First-principles data

| crystal | space group | case | functional | remark | result | experimental value |
|---|---|---|---|---|---|---|
| orthorhombic VRu2Zn | Immm | - | DFT (r2SCAN) | - | volume per atom 13 Å³ per atom | - |
| orthorhombic SiS2 | - | - | r2SCAN+D3(BJ) | - | lattice parameter a 5.502 angstrom; b-axis lattice constant 9.592 angstrom; c 5.517 angstrom | a = 5.564 Å (structure determination, on the paper's own axes) |
| tetragonal SrPd2Au4 | I4/mmm | - | PET-OMat-S (machine-learned potential) | - | Hill shear modulus 30.75 GPa; E_VRH 83.79 GPa; second-order elastic constant C11 140.6 GPa; second-order elastic constant C12 101.8 GPa; second-order elastic constant C13 64.85 GPa; second-order elastic constant C33 170.4 GPa | - |
| tetragonal Nb2WSi2 | P4/mbm | (1 0 0) face, film thickness 13.1 Å | DFT (r2SCAN) | - | workfunction 4.4 eV | - |
| tetragonal TiTa2Mo3 | P4/mmm | (1 1 0) face, film thickness 4.5 Å | DFT-PBEsol | - | surface energy per unit area 2.8 J/m² | - |
| rhombohedral K3InF4 | R3m | - | DFT (r2SCAN) | - | hole effective mass (harmonic mean over directions) 1.056 m0; second-order elastic constant C11 39.87 GPa; second-order elastic constant C12 28.77 GPa; second-order elastic constant C13 19.72 GPa; second-order elastic constant C33 45.42 GPa; second-order elastic constant C44 7.49 GPa | - |
| orthorhombic Ti3Ru | Cmcm | - | SevenNet-0 (machine-learned potential) | without LO-TO splitting | highest phonon wavenumber at q = 0 (without LO–TO splitting) 185 1/cm | - |
| orthorhombic BaP2O4H4 | Ccce | N incorporated on the O sublattice, 1/16 substitution | rVV10 | - | computed widest band gap in the vicinity of the Fermi level 3.288 eV; computed energy gap between occupied and unoccupied states 0.760 eV | - |
| triclinic SnHgS2 | P-1 | (1 0 0) face, film thickness 3.7 Å | DFT-PBEsol | - | surface energy per unit area 0.3 J/m² | - |
| triclinic BeCd3HgS5 | P1 | - | hybrid DFT (HSE06) | - | mass density 5.150 g/cm^3; average nearest-neighbour interatomic distance 2.334 angstrom; lattice parameter a 5.699 angstrom; b-axis lattice constant 6.937 angstrom; c 6.936 angstrom; mean separation ⟨d⟩ between cadmium and its 4 closest neighbors 2.546 angstrom | - |
| orthorhombic ordered Si0.5Ge0.25Sn0.25 | Imm2 | - | DFT-PBEsol | - | density of states within about 0.4 eV of the Fermi energy 0.096 states/eV per atom | - |
| triclinic Ca3Cu8Ga3 | P-1 | neutral Cu on the Ga site (4-fold site), 28-atom cell, μ_i = μ_i(pure element) | PET-OMat-S (machine-learned potential) | - | ΔE_f 0.6 eV | - |
| Cu2SnTe3 | Imm2 | (010) surface, 6.4 Å film | r2SCAN+SOC | - | surface energy per unit area 0.3 J/m² | - |
| La2AuGe | Fm-3m | (110) surface, 5.3 Å film | hybrid DFT (HSE06) | - | computed E_gap 0.0 eV | - |
| monoclinic Mo2ReS5Te | Cm | - | MS-PBEl | - | density of states within about 0.2 eV of the Fermi energy 0.388 states/eV per atom | - |
| cubic Cu6ZnO8 | Fm-3m | Mn incorporated on the Zn sublattice, 1/4 substitution | DFT (r2SCAN) | doubtful: the cells may be in different spin or electronic states, so their differences needn't come from the stated change | lattice parameter a 9.013 angstrom; atomic volume change ΔΩ/Ω_0 0.370 % | - |
| monoclinic ordered Mg0.5Hg0.5S | Cm | (0 1 0) face, film thickness 4.1 Å | DFT-PBEsol | - | electron affinity (EA) 4.0 eV | - |
| tetragonal Sr2CaPt4Ga3 | P-4m2 | neutral missing Pt atom (site 1 of 3), periodic cell with 30 atoms | DFT (r2SCAN) | - | mean radial displacement of the defect's first coordination shell (positive outward) -0.165 angstrom; maximum displacement of a host atom from its unrelaxed position 0.185 angstrom | - |
| Ta4Mo3 | P6/mmm | - | DFT-PBEsol | - | volume per atom 17 Å³ per atom | - |
| rhombohedral RbHoS2 | R-3m | - | TM | not the ground state | total magnetic moment per atom 1.0 μB/atom | - |
| Ca3Ag8 | Im-3m | Pd substituting for Ag (6-fold site), 1 in 32 | hybrid DFT (HSE06) | - | computed energy gap between occupied and unoccupied states 0.000 eV | - |
| ZnVO3 | Cmcm | N substituting for O (4-fold site), 1 in 18 | DFT-PBEsol | - | substitutional energy 2.7 eV | - |
| Ti3MnRh2 | P4/mmm | - | HSE12s | - | density of states within about 0.4 eV of the Fermi energy 0.493 states/eV per atom | - |
| cubic Be3ZnSe4 | P-43m | I incorporated on the Se sublattice, 1/32 substitution | r2SCAN+D3(BJ) | - | computed widest band gap in the vicinity of the Fermi level 2.987 eV; computed energy gap between occupied and unoccupied states 0.000 eV | - |